DFT results

We ran MACE-MPA-0+D3(BJ) (machine-learned potential) on scandium orthotantalate (space group Cmc21, orthorhombic) (remark: without LO-TO splitting) and found that its top optical phonon is 967 cm⁻¹.
We ran HSE06@PBE on ordered In1.5Ga0.5O3 (space group R3, rhombohedral) (+3.6% shear strain between [0001] and [11-20]) and found that its computed smallest direct gap is 2.681 eV.
We ran TPSS on HfTeF2 (space group P4/mmm, tetragonal) and found that its volume is 23.7 Å³ per atom.
When CuPt-ordered In0.5Ga0.5As (space group R3m, rhombohedral) (-1.5% biaxial strain in the (0001) plane) is calculated with GGA-PBE, the volume is 26.4 Å³ per atom.
We ran MACE-MPA-0 (machine-learned potential) on Ba2BiTaO6 (space group Pmm2, orthorhombic) (remark: doubtful: it includes the strain energy of another functional's geometry) and found that its energy of formation is -2.60 eV per atom.
We ran PBE+D3(BJ) on MgCdPI (space group P3m1) (+1% biaxial strain in the (0001) plane) and found that its energy relative to the unstrained cell is 1.864 meV/atom and its mean in-plane stress, positive in tension is 0.959 GPa.
We ran HSE on Y2CdP2Br2 (space group R3m, rhombohedral) (+0.75% biaxial strain in the (0001) plane) and found that its computed band gap is 1.21 eV.
When Ta3WC4 (space group R-3m, rhombohedral) (at 10 GPa) is calculated with PET-OMAD-S (machine-learned potential), the volume is 10.5 Å³ per atom.
When ordered W0.5Mo0.5Te1.25S0.25Se0.5 (space group Cm, monoclinic) is calculated with r2SCAN+rVV10, the energy of formation is -0.39 eV per atom.
We ran PET-MAD-S 1.6 (machine-learned potential) on CdCu3S4 (space group P3m1, trigonal) and found that its energy of formation is -0.36 eV per atom.
We ran GGA-PBE on CdO (space group P42/mnm) and found that its volume is 17.6 Å³ per atom. Measurements on CdO (Fm-3m) find a volume of 12.94 Å³/atom (diffraction).
We ran GGA-PBEsol on NbCoSn (space group F-43m) (remark: doubtful) and found that its mean electronic relative permittivity is 24.02 and its long-wavelength refractive index (mean over directions) is 4.901.
When SnGe6C (space group P3m1, trigonal) (+1% uniaxial strain along [0001]) is calculated with PET-MAD-S 1.6 (machine-learned potential), the energy relative to the unstrained cell is 1.081 meV/atom and the uniaxial stress, positive in tension is 1.576 GPa.
When Ba2Nb2O7 (space group Cmc21, orthorhombic) is calculated with GGA-PBEsol, the mean electron mass is 0.87 electron masses.
We ran r²SCAN on Pt5PdGe2Si (space group Amm2, orthorhombic) and found that its lattice constant a is 3.624 Å, its lattice constant b is 11.42 Å, its lattice constant c is 6.558 Å, its density is 15.35 g/cm³, its mean distance to the nearest neighbour is 2.487 Å and its shortest distance from Pt to its first shell of neighbours is 2.454 Å.
We ran TASK on zinc tin trioxide (space group R3c, rhombohedral) (-3.6% biaxial strain in the (0001) plane) and found that its hole mass (harmonic mean over directions) is 1.684 m_e.
When In6P3As2Sb (space group P-4m2, tetragonal) (-1.2% uniaxial strain along [110]) is calculated with GGA-PBEsol, the energy relative to the unstrained cell is 0.571 meV/atom and the uniaxial stress, positive in tension is -0.555 GPa.
We ran PBE+D3(BJ) on ReSSe (space group P3m1, trigonal) and found that its volume is 17.8 Å³ per atom.
When a nanosheet of NbSSe is calculated with LDA, the lowest optical phonon at the zone centre (negative if imaginary) is 162.6 cm⁻¹.
When hafnium(IV) silicate (space group P-6m2, hexagonal) (-4.5% biaxial strain in the (0001) plane, other dimensions held) is calculated with r2SCAN+rVV10, the hole mass (harmonic mean over directions) is 1.848 m_e, the energy relative to the unstrained cell is 82.44 meV/atom and the mean in-plane stress, positive in tension is -13.43 GPa.
When barium metatitanate (space group C2221, orthorhombic) is calculated with WC, the hole mass (harmonic mean over directions) is 1.761 m_e.
When CaPbSn2O6 (space group Pmm2, orthorhombic) is calculated with WC, the mean electron mass is 0.24 electron masses.
When Sn3GeO4 (space group C2/m) (at 1.5 GPa) is calculated with GLLB-SC, the hole mass (harmonic mean over directions) is 1.288 m_e.
We ran GGA-PBEsol on GeY2S4 (space group I-4m2) (on the lattice of GeSb2S4) and found that its mean distance to the nearest neighbour is 2.673 Å and its mean distance from the Y site to its 6 nearest neighbours is 2.695 Å.